At the DFT-PBEsol level, Cd2 Cu9 Pr1 in P4/mbm shows an a of 8.302 Å, a lattice constant c of 4.953 Å, a volumetric mass density of 9.123 g/cm3, a nearest-neighbor distance averaged over all atoms of 2.546 Å and a closest atom–atom distance of 2.441 Å. As measured, it has a = 8.49, c = 4.982 Å (single crystal, single-crystal X-ray diffraction).
According to DFT (LDA), substitutional In on the Sc site (8-fold site) in S1 Sb3 Sc5 in P63/mcm (10% In) has a density of states within about 0.4 eV of the Fermi energy of 0.735 states/eV per atom.
According to DFT-PBEsol, Hf2 Rh3 Ti1 in P4/mmm has a lowest Γ-point phonon frequency excluding acoustic modes (imaginary reported as negative) of 59.68 1/cm.
According to WC, Al6 La2 Pd7 Pt1 in Pm has a density of states within about 0.4 eV of the Fermi energy of 0.477 states/eV per atom.